indium nitride (110) surface (F-43m), 7.1-Å-thick slab / hybrid DFT (HSE06) / ionisation energy 5.91 eV
zinc-blende cadmium oxide (110) surface, 7.2-Å-thick slab / PBE+SOC / ionisation energy 5.46 eV
YTeF (11-20) surface (R-3m), 4.1-Å-thick slab / DFT (PBEsol) / ionisation energy 5.72 eV
BiSb3Se2Te4 (Cm), sheet, 1 layer / PBE+D3(BJ) / ionisation energy 4.99 eV
CdHgTe$_{2}$, (11-20) film, ~9 Å thick ({110} of the parent cubic lattice) / LAK / ionisation energy 5.20 eV
B1 silver chloride (001) surface, 11.2-Å-thick slab / hybrid DFT (HSE06) / ionisation energy 6.62 eV; vs experiment: AgCl (Fm-3m): ionisation energy 7.55 eV (UPS)
WMoS2Te2, sheet / DFT (PBEsol) (remark: doubtful) / ionisation energy 5.79 eV
rutile (titanium dioxide), (110) surface plane, 9.7-Å-thick slab / DFT (PBEsol) / ionisation energy 7.44 eV; vs experiment: ionisation energy 8.2 eV ((110) face)
hafnium silicate (110) surface (I4$_{1}$/amd), 4.6-Å-thick slab / DFT (PBEsol) / ionisation energy 7.75 eV
CuPt-ordered InAlP$_{2}$ (11-20) surface (R3m), 8.1-Å-thick slab / DFT-LDA / ionisation energy 5.64 eV
BN, sheet / hybrid DFT (HSE06) / ionisation energy 6.62 eV
T2-MgAl$_{2}$C$_{2}$ (10-11) surface, 5.2-Å-thick slab / PW91 / ionisation energy 3.62 eV
ScAl$_{3}$N$_{4}$ (010) surface (Cm), 6.5-Å-thick slab / DFT-LDA / ionisation energy 5.28 eV
CdInAlO$_{4}$ (11-20) surface (R3m), 8.3-Å-thick slab / DFT (PBE) / ionisation energy 5.75 eV
In$_{3}$P$_{2}$Sb (11-20) surface (P3m1), 4.4-Å-thick slab / hybrid DFT (HSE06) / ionisation energy 5.59 eV
InGaAs$_{2}$ (100) surface (Pmn2$_{1}$), 8.3-Å-thick slab / DFT (PBE) / ionisation energy 4.85 eV
In3PAsSb (Imm2), (010) surface, 10.9 Å film / DFT (PBEsol) / ionisation energy 4.66 eV
SrAgSF (P4/nmm), (100) surface, 6.1 Å film / rev-vdW-DF2 / ionisation energy 3.81 eV
Bi2Te2Se (R-3m), sheet, 3 layers / rev-vdW-DF2 / ionisation energy 5.21 eV
Ga$_{2}$CS (11-20) surface (R3m), 8.8-Å-thick slab / DFT (PBE) / ionisation energy 4.98 eV
tellurium-I (0001) surface, 6.0-Å-thick slab / HSE06@PBE / ionisation energy 5.82 eV; vs experiment: Te (P3121): ionisation energy 4.9 eV (photoemission threshold)
potassium metaantimonate (11-20) surface (R-3), 11.0-Å-thick slab / hybrid DFT (HSE06) / ionisation energy 7.48 eV
NaNCO (11-20) surface (R3m), 5.2-Å-thick slab / DFT-LDA / ionisation energy 6.19 eV
cadmium chloride, Cd-site Sb in a sheet, 14.3% Sb doping / HSE06@PBE / ionisation energy 5.14 eV